{"compound": "Ni6BPb2", "space_group": "P-62m, No. 189", "method": "MACE-MPA-0 (machine-learned potential)", "c44 [GPa]": 23.61, "Poisson's ratio (Voigt–Reuss–Hill average)": 0.460}
{"compound": "InGaPAs", "space_group": "Cm, No. 8", "method": "HSE", "calculated min. direct gap [eV]": 0.834}
{"compound": "SnPb3Se2Te2", "space_group": "C2/m, No. 12", "method": "PET-OMAD-S (machine-learned potential)", "atomic volume [Å3/atom]": 30}
{"compound": "elemental bismuth-IV", "measured": "Bi (phase not stated): band gap = 0.8 eV (monolayer, planar honeycomb bonded to SiC(0001), topologically nontrivial gap)", "method": "optB88-vdW", "calculated band gap [eV]": 0.0}
{"compound": "spinel V3O4", "method": "r²SCAN", "remark": "not the ground state", "calculated band gap [eV]": 0.0}
{"compound": "sinoite (disilicon dinitride oxide)", "system": "+3.6% biaxial strain in the (010) plane, other dimensions held", "measured": "unstrained Si2N2O (Cmc21): refractive index = 1.74 (at 589 nm, least principal value)", "method": "GGA-PBEsol", "lowest ω_opt(Γ) (< 0 if imaginary) [cm⁻¹]": 178.8, "mean high-frequency relative permittivity": 3.423, "direction-averaged n(0)": 1.850}
{"compound": "ScGaInAlO6", "space_group": "Cm, No. 8", "system": "+1.6% uniaxial strain along [010], other dimensions held", "method": "GGA-PBE", "remark": "doubtful", "directional harmonic mean hole mass ⟨1/mh*⟩⁻¹ [m₀]": 2.041}
{"compound": "MgPd6Au", "space_group": "P4/mmm, No. 123", "system": "+4.5% biaxial strain in the (110) plane, other dimensions held", "method": "PET-OMAD-S (machine-learned potential)", "E_strain [meV atom⁻¹]": 60.90, "⟨σ∥⟩ (tension positive) [GPa]": 12.80}